Simulation summary

With r2SCAN, we obtain for MoRu3 (space group Pmm2, orthorhombic) a unit-cell edge length a of 2.746 angstrom, a unit-cell edge length b of 4.331 angstrom, a unit-cell parameter c of 4.706 angstrom, a density of 11.84 g/cm3 and a mean nearest-neighbor separation of 2.672 angstrom.
Calculations on SrTiP2O8 (space group C2/m, monoclinic) with HSE06 yield a volume per atom of 13.1 Å³/atom. When SrTiP2O8 (C2/c) is measured, the volume is 12.90 Å³/atom (293 K, diffraction).
Calculations on K4Se3S (space group P3m1, trigonal) with HLE16 yield a theoretical smallest direct gap of 1.910 eV.
With PET-MAD-S 1.6 (machine-learned potential), we obtain for BaCa3S4 (space group Cmmm) a volume per atom of 25.7 Å³/atom.
With r2SCAN, we obtain for SnCoGe (space group F-43m) a Poisson's ratio (Hill) of 0.364, a vL (polycrystal) of 4.529 km/s, a S-wave velocity of the polycrystalline material of 2.093 km/s and a θD from the mean sound velocity of 272.8 K.
Calculations on Ti3Ni2Ga (space group P4/mmm, tetragonal) with LDA yield a volume per atom of 13.3 Å³/atom.
With rVV10, we obtain for H3SBr (space group R3m, rhombohedral) (under uniaxial strain of +1.5% in the [1-100] direction) a volume per atom of 15.2 Å³/atom.
With r2SCAN+SOC, we obtain for Li4Hf2ZnIn5 (space group I4/mmm, tetragonal) a DOS near EF (about ±0.4 eV) of 0.345 states/eV per atom and a mixing enthalpy with respect to P4/mmm Li2HfZn3 and P4/mmm Li2HfIn3 of 4.833 meV/atom.
With PBEsol, we obtain for KCuO (space group Cmcm, orthorhombic) a volume per atom of 21.0 Å³/atom. When KCuO (I-4m2) is measured, the volume is 19.82 Å³/atom (diffraction).
Calculations on LiZnPO4 (lithium zinc orthophosphate) (space group I-4, tetragonal) with r2SCAN yield a conduction-band effective mass of 0.54 mₑ.
Calculations on CoIrPt4 (space group C2/m, monoclinic) with AM05 yield a total magnetic moment per atom of 0.52 μ_B/atom.
Calculations on zinc-blende ZnSe (space group F-43m) with WC yield a theoretical smallest direct gap of 1.133 eV. As measured, it has a band gap of 2.7 eV (p-type).
With PBEsol, we obtain for Ga3AlNSbAs2 (space group Pm, monoclinic) a volume per atom of 20.4 Å³/atom.
With r2SCAN, we obtain for Ga2Al2BP5 (space group R3m, rhombohedral) (+1% equibiaxial strain in (10-10)) an E_strained − E_unstrained of 2.391 meV/atom and an average in-plane stress (tensile positive) of 2.026 GPa.
Calculations on Cu4Zn2Si2Se5S3 (space group P1, triclinic) with PET-OMAD-S (machine-learned potential) yield a B0 of 75 GPa.
Calculations on Ru2Cu3 (space group I4/mmm, tetragonal) with r2SCAN+D3(BJ) yield a DOS near EF (about ±0.2 eV) of 0.937 states/eV per atom.
Calculations on InSeF (space group P63mc) with SCAN yield a volume per atom of 18.8 Å³/atom.
Calculations on Mg2CdZnSe4 (space group R3m, rhombohedral) with MACE-MPA-0 (machine-learned potential) yield a volume per atom of 21.2 Å³/atom.
Calculations on Cs2RbIr3S6 (space group Cm, monoclinic) with PBEsol yield a modulus of rigidity (Hill average) of 41.30 GPa, a VRH Young's modulus of 105.1 GPa, a highest zone-center phonon frequency of the computed cell of 374.4 cm-1, a mixing enthalpy with respect to R3m CsIrS2 and R3m RbIrS2 of 3.122 meV/atom, a Poisson's ratio (Hill) of 0.273 and a vL (polycrystal) of 4.273 km/s.
Calculations on BaMgCu (space group P4/nmm) with WC (remark: doubtful: it relaxed to a cell whose proportions differ from the given one's by over 8%) yield a volume per atom of 27.1 Å³/atom.
With PBEsol, we obtain for KLiCdS2 (space group P3m1) a theoretical energy band gap of 1.60 eV.
With PBEsol, we obtain for YAu2Si2 (space group I4/mmm, tetragonal) a DOS near EF (about ±0.2 eV) of 0.241 states/eV per atom.
With PET-OMat-S (machine-learned potential), we obtain for Mo2RuCu (space group Fm-3m, cubic) a lowest ω_opt(Γ) (< 0 if imaginary) of -96.94 cm-1.
With PBEsol, we obtain for SnGe13 (space group I-4m2, tetragonal) an E_f of 0.02 eV/atom.